Simulation summary

B2 ZrRu (Pm-3m), at 10 GPa by DFT-PBEsol => N(E) within ~0.2 eV of EF 0.294 states/eV per atom, average Fermi velocity 6.821 10⁵ m/s, m.p. 2666 K; vs experiment: ZrRu (CsCl type, Pm-3m) at ambient pressure: melting point = 2100 °C
MoNaS3 (Pm-3m, cubic), at 1.5 GPa by DFT-PBE => N(E) within ~0.2 eV of EF 0.556 states/eV per atom
PdPtSi2 (Pmc2_1, orthorhombic) by LAK => N(E) within ~0.2 eV of EF 0.234 states/eV per atom
AuFeV6 (Pm-3, cubic), +2.4% shear strain between [110] and [001] by RPBE => N(E) within ~0.2 eV of EF 0.993 states/eV per atom
InBP2 (P3m1, trigonal) by DFT (LDA) => N(E) within ~0.2 eV of EF 0.105 states/eV per atom
Fe2MoB4 (Immm, orthorhombic) by LAK => N(E) within ~0.2 eV of EF 0.457 states/eV per atom, spin polarization near the Fermi level -10.61 %, largest on-site spin moment 1.697 μ_B
HgSbSe2 (R-3m), on the lattice of NaSbSe2 by DFT-PBE => N(E) within ~0.2 eV of EF 0.509 states/eV per atom, average Fermi velocity 6.700 10⁵ m/s
CoPtNi (P3m1) by DFT-PBEsol => N(E) within ~0.2 eV of EF 1.159 states/eV per atom, average Fermi velocity 3.313 10⁵ m/s, spin polarization near the Fermi level -70.03 %, largest on-site spin moment 1.800 μ_B
ordered Ta0.5Nb0.5Co3 (P4/mmm, tetragonal) by DFT-PBE => N(E) within ~0.2 eV of EF 0.926 states/eV per atom
CSi3 (P-4m2, tetragonal) by DFT-PBEsol => N(E) within ~0.2 eV of EF 0.152 states/eV per atom
IrCu2 (P-3m1) by WC => N(E) within ~0.2 eV of EF 0.701 states/eV per atom, average Fermi velocity 4.212 10⁵ m/s
ZrHfSe4 (P4/mmm), on the lattice of ZrVSe4 by DFT-PBEsol (remark: doubtful) => N(E) within ~0.2 eV of EF 0.380 states/eV per atom
Ru3ZrC (Pm-3m, cubic), at 2 GPa by DFT-PBEsol => N(E) within ~0.2 eV of EF 0.288 states/eV per atom
NbTiN2 (C2/m, monoclinic), +0.75% uniaxial strain along [010] by AM05 => N(E) within ~0.2 eV of EF 0.403 states/eV per atom, strain energy 0.655 meV atom⁻¹, applied uniaxial stress (σ > 0 for tension) 2.942 GPa
Ti2YLaO6 (P4/mmm, tetragonal), at 9 GPa by DFT (LDA) => N(E) within ~0.2 eV of EF 0.344 states/eV per atom
tetrataenite (FeNi), +0.8% uniaxial strain along [001] by DFT-PBEsol => N(E) within ~0.2 eV of EF 0.639 states/eV per atom, average Fermi velocity 4.565 10⁵ m/s, spin polarization near the Fermi level -30.62 %, largest on-site spin moment 2.530 μ_B, strain energy 0.477 meV atom⁻¹, applied uniaxial stress (σ > 0 for tension) 1.783 GPa; vs experiment: unstrained FeNi (alloy, Fm-3m): ordered moment = 2.6 μB (for Fe, neutron diffuse scattering)
NiCoRu2 (P-6m2, hexagonal) by DFT (LDA) => N(E) within ~0.2 eV of EF 1.134 states/eV per atom, spin polarization near the Fermi level 6.55 %, largest on-site spin moment 0.703 μ_B
PdAu (R-3m), +2.4% biaxial strain in the (0001) plane, other dimensions held by DFT-r2SCAN => N(E) within ~0.2 eV of EF 0.596 states/eV per atom, average Fermi velocity 5.221 10⁵ m/s, strain energy 19.64 meV atom⁻¹, mean in-plane stress (negative in compression) 7.485 GPa
Ni2PBr (R3m, rhombohedral), on the lattice of Cu2PBr by DFT-PBE => N(E) within ~0.2 eV of EF 1.160 states/eV per atom, average Fermi velocity 2.324 10⁵ m/s, spin polarization near the Fermi level -38.20 %, largest on-site spin moment 0.665 μ_B
TaTe2 (P63/mmc) by PBE+D3(BJ) => N(E) within ~0.2 eV of EF 0.926 states/eV per atom
VZrC2 (C2/m, monoclinic), -0.8% uniaxial strain along [100] by DFT-r2SCAN => N(E) within ~0.2 eV of EF 0.428 states/eV per atom, strain energy 0.827 meV atom⁻¹, applied uniaxial stress (σ > 0 for tension) -3.006 GPa
bcc iron by DFT-r2SCAN => N(E) within ~0.2 eV of EF 0.757 states/eV per atom, average Fermi velocity 4.453 10⁵ m/s, spin polarization near the Fermi level -67.46 %, polycrystalline shear modulus in the Voigt-Reuss-Hill approximation 63.95 GPa, Young's modulus (Voigt–Reuss–Hill average) 171.9 GPa, stiffness matrix element C11 227.3 GPa; vs experiment: shear modulus = 82 GPa (α, 293 K), Young's modulus = 211.4 GPa (293 K, soft iron), C11 = 233.1 GPa (single crystal, 300 K)
FePtNi2 (Pmmm) by r²SCAN+rVV10 => N(E) within ~0.2 eV of EF 0.774 states/eV per atom, average Fermi velocity 3.344 10⁵ m/s, spin polarization near the Fermi level -58.11 %, largest on-site spin moment 3.138 μ_B
CoPt2Fe (P4/mmm, tetragonal) by DFT-PBEsol => N(E) within ~0.2 eV of EF 0.774 states/eV per atom, average Fermi velocity 3.846 10⁵ m/s, spin polarization near the Fermi level -43.08 %, largest on-site spin moment 2.974 μ_B